Simulation summary

[DFT-r2SCAN] ThCr2Si2-type SrCo2Si2 (I4/mmm, #139): crystal density = 5.26 g/cm³, energy above the convex hull of competing phases = -10 meV/atom, cohesive energy per atom = 4.57 eV/atom, N(EF) = 0.32 per eV per atom
[DD-r²SCANH with spin-orbit coupling] ordered Rb0.5K0.5TaO3 (R3m, #160): minimum direct energy gap less the fundamental gap with the dielectric-dependent hybrid DD-r²SCANH = 0.00 eV
[r²SCAN+rVV10] YBi2S4Br (C2/m): magnetic moment per atom = 0.00 μB/atom
[DFT-PBEsol] MgAlSi (Pnma): volume = 17.5 Å³ per atom
[a Pourbaix diagram (r²SCAN, with tabulated energies of ions and oxides)] Mg2In (Pnma), pH: 7: aqueous decomposition free energy ΔG_pbx at 1.23 V and pH 7 = 5.81 eV/atom, dissolved plus gaseous atom fraction on an O- and H-free basis (pH = 7, E = 1.23 V) = 67 %, PBR based on oxygen-containing solid products (pH 7, 1.23 V) = 0.9
[DFT-PBEsol] Li11Sn4 (Pm-3m, #221): E_f = -0.34 eV/atom
[a switching path (energies and Berry phases in PBEsol)] KNaSn2O3 (Cm, #8): intrinsic ferroelectric switching field Esw = 63.8 MV/cm
[DFT-PBEsol] KZn4SnAs2 (R-3m, #166), wavelength: 633, thickness: 10: lowest plasma energy ħω_p over all polarisations = 0.34 eV, 633 nm reflectivity = 38 %, localized surface plasmon resonance quality factor −ε1/ε2 at 633 nm = 0.00, color coordinate L* = 68, CIELAB red–green component = 0.00, b* = -5
[DFT-r2SCAN] BaZnTiO4 (P1, #1): crystal density = 4.60 g/cm³, energy above the convex hull of competing phases = 64 meV/atom, cohesive energy per atom = 5.63 eV/atom
[DD-r²SCANH with spin-orbit coupling] GeF3 (P-1, #2): calculated electronic band gap = 8.39 eV
[r²SCAN+rVV10] AgGe2SbTe4 (R-3m, #166): magnetic moment per atom = 0.00 μB/atom
[DFT-r2SCAN] ThRuBi (F-43m, #216): magnetic moment per atom = 0.25 μB/atom